Calculated properties

Crystal	Symmetry	System	Method	Remark	Result	measured
In3GaSe4	P3m1	-	r²SCAN+rVV10	-	hole mass (harmonic mean over directions) 0.202 m_e	-
SiO2	P6222	-	AM05	doubtful	hole mass (harmonic mean over directions) 2.956 m_e	-
indium aluminum phosphide InAl5P6	Cm	-	GGA-PBE	-	hole mass (harmonic mean over directions) 0.334 m_e	-
strontium tin bromide SrSnBr4	P4/nmm	under 2 GPa	optB88-vdW	-	hole mass (harmonic mean over directions) 0.926 m_e	-
karrooite (MgTi2O5)	-	under 5 GPa	GGA-PBEsol	-	hole mass (harmonic mean over directions) 1.017 m_e	-
Li2NbBiO6	R-3	+1.5% uniaxial strain along [0001], other dimensions held	GGA-PBEsol	-	hole mass (harmonic mean over directions) 2.005 m_e; energy relative to the unstrained cell 1.329 meV/atom; uniaxial stress, positive in tension 3.041 GPa	-
SnSi5C6	C2	under 20 GPa	DFT-LDA	-	hole mass (harmonic mean over directions) 0.574 m_e	-
SrCaSn2O6	P4/mmm	-	PW91	doubtful	hole mass (harmonic mean over directions) 1.061 m_e	-
Mo2SSe2Te	P3m1	+0.75% (0001) biaxial strain	GGA-PBEsol	doubtful: the gap is so narrow that the bands may be inverted	hole mass (harmonic mean over directions) 0.928 m_e	-
KTlF4	I4/mcm	-	GGA-PBE	doubtful	hole mass (harmonic mean over directions) 3.533 m_e	-
calcium tin oxide CaSn3O4	Cm	under 2 GPa	r²SCAN+rVV10	-	hole mass (harmonic mean over directions) 1.140 m_e	-
gallium aluminum nitride GaAlN2	P3m1	+1% (0001) biaxial strain	PBE+D3(BJ)	-	hole mass (harmonic mean over directions) 0.558 m_e	-
scandium indium aluminum nitride Sc2InAl2N5	C2/m	-	GGA-PBEsol	-	hole mass (harmonic mean over directions) 0.581 m_e	-
NbMo2ReS8	-	sheet, +3% biaxial strain in its plane	GGA-PBEsol	-	hole mass (harmonic mean over directions) 2.857 m_e; energy relative to the unstrained cell 24.75 meV/atom; mean in-plane stress, positive in tension 4.533 N/m	-
Zn7S4Se3	R3m	-	r2SCAN meta-GGA	-	hole mass (harmonic mean over directions) 0.422 m_e	-
lanthanum lead tantalum oxide LaPb2TaO6	C2/m	-	GGA-PBEsol	-	hole mass (harmonic mean over directions) 0.819 m_e	-
lead titanium tin oxide Pb2TiSnO6	P4mm	-1.2% uniaxial deformation along [001]	GGA-PBE	-	hole mass (harmonic mean over directions) 0.551 m_e	-
HgNBr	P21/c	under 4 GPa	r2SCAN meta-GGA	-	hole mass (harmonic mean over directions) 0.418 m_e	-
NaHV2O6	R3	-	GGA-PBEsol	doubtful	hole mass (harmonic mean over directions) 3.508 m_e	-
magnesium lutetium oxide MgLu2O4	I4/mmm	lattice fixed to that of MgLa2O4	GGA-PBE	-	hole mass (harmonic mean over directions) 1.273 m_e	-
Ge3Si3N8	Imm2	-	DFT-LDA	-	hole mass (harmonic mean over directions) 0.753 m_e	-
hafnium zirconium titanium oxide HfZrTi2O8	C2/m	-1% (100) biaxial strain	GGA-PBE	-	hole mass (harmonic mean over directions) 2.054 m_e	-
spinel CdY2S4	Fd-3m	-	optB88-vdW	-	hole mass (harmonic mean over directions) 0.512 m_e	-
Mg4ZnO5	R-3m	-	PW91	-	hole mass (harmonic mean over directions) 1.165 m_e	-
scandium indium nitride ScInN2	P-1	-	WC	doubtful	hole mass (harmonic mean over directions) 0.642 m_e	-
SnBiSbTe4	-	2D form, ε_biax = +2% in plane	GGA-PBEsol	doubtful	hole mass (harmonic mean over directions) 0.432 m_e	-
indium gallium sulfide InGaS2	P-6m2	-	DFT-LDA	-	hole mass (harmonic mean over directions) 0.311 m_e	-
strontium hafnium titanium oxide Sr2HfTiO6	I4/m	-	revPBE	doubtful	hole mass (harmonic mean over directions) 2.068 m_e	-
GeBi2Te4	-	2D form, εxx = +2%, other strain components zero, x ∥ shortest lattice vector	GGA-PBEsol	-	hole mass (harmonic mean over directions) 0.629 m_e; energy relative to the unstrained cell 2.131 meV/atom; uniaxial stress, positive in tension 1.653 N/m	-
intermetallic CaMg2Bi2	P-3m1	uniaxially strained by +3% along [0001], zero transverse strain	r2SCAN meta-GGA	-	hole mass (harmonic mean over directions) 0.156 m_e; energy relative to the unstrained cell 5.446 meV/atom; uniaxial stress, positive in tension 1.934 GPa	unstrained CaMg2Bi2 (P-3m1): hole mass 0.46 m_e (single crystal, density-of-states mass from room-temperature Seebeck and Hall data)
NaLi2CuS2	P-6m2	-	GGA-PBE	doubtful	hole mass (harmonic mean over directions) 0.588 m_e	-
hafnium zirconium titanium oxide Hf2ZrTiO8	Cm	-	GGA-PBEsol	-	hole mass (harmonic mean over directions) 2.822 m_e	-